DFT results

r2SCAN run on Sc4Pd3 (I4/mmm) finished: formation energy per atom = -0.77 eV/atom
r2SCAN run on IrGa3 (Cmcm) finished: formation energy per atom = -0.39 eV/atom [experiment: IrGa3 (P42/mnm): formation enthalpy -165 kJ/mol, or -0.427 eV/atom (298 K, direct synthesis calorimetry)]
r2SCAN run on NaVF6 (R-3) finished: formation energy per atom = -3.03 eV/atom
r2SCAN run on KLaS2 (R-3m) finished: formation energy per atom = -2.20 eV/atom
r²SCAN+rVV10 run on Ba2LaRh3Si3 (Pmmn) finished: formation energy per atom = -0.86 eV/atom
r2SCAN run on PrFeSi2 (P21/m) finished: formation energy per atom = -0.58 eV/atom
r²SCANh run on ZrIrCuSn (F-43m) finished: formation energy per atom = -0.61 eV/atom
r2SCAN run on ThNiBeC (P4/nmm) finished: formation energy per atom = -0.38 eV/atom
PBE run on BiO2 (P-3m1) finished: formation energy per atom = -0.74 eV/atom
r2SCAN run on L10 iron palladium finished: formation energy per atom = -0.12 eV/atom
PBE run on LuRh (Pm-3m) finished: formation energy per atom = -0.93 eV/atom
r2SCAN run on Mg8Os3SiH18 (Cmmm) finished: formation energy per atom = -0.38 eV/atom
r2SCAN run on PbScF7 (Imma) finished: formation energy per atom = -3.00 eV/atom
r2SCAN run on BaNd2PdO5 (P4/mbm) finished: formation energy per atom = -2.88 eV/atom
r2SCAN run on InAlO3 (C2/m) finished: formation energy per atom = -2.54 eV/atom
r²SCAN+U run on AgCrO4 (Cmcm) finished: formation energy per atom = -1.14 eV/atom
r2SCAN run on LuCuAs2 (P4/nmm) finished: formation energy per atom = -0.85 eV/atom
r²SCAN+U run on MnV2O7 (P312) finished: formation energy per atom = -2.10 eV/atom
r²SCAN+rVV10 run on Rh3TlB2 (R-3m) finished: formation energy per atom = -0.29 eV/atom
vdW-DF-cx run on iodine pentafluoride (P4) finished: formation energy per atom = -1.59 eV/atom
r2SCAN run on Rb2Mg3O4 (Ibam) finished: formation energy per atom = -2.26 eV/atom
r²SCAN+rVV10 run on Cd3Zn2S5 (C2) finished: formation energy per atom = -0.85 eV/atom
r2SCAN run on Ca3Pt2 (R-3) finished: formation energy per atom = -0.91 eV/atom
PBE run on Y3Pb (Pm-3m) finished: formation energy per atom = -0.28 eV/atom